DFT results

r2SCAN run on Ta6Mo (space group C2/m) finished: mean atomic volume = 17.7 Å³/atom
PBE+U run on Ba3FeTa2O9 (space group C2/m) finished: net spin moment = 0.27 μ_B/atom
PBE run on WC-type NbN, -1% uniaxial strain along [0001] finished: mean atomic volume = 11.1 Å³/atom [measured: unstrained NbN (P-6m2): volume 10.44 Å³/atom (diffraction)]
PBEsol run on PbSnSbCl (space group R3m), +1% biaxial strain in the (0001) plane finished: mean atomic volume = 29.8 Å³/atom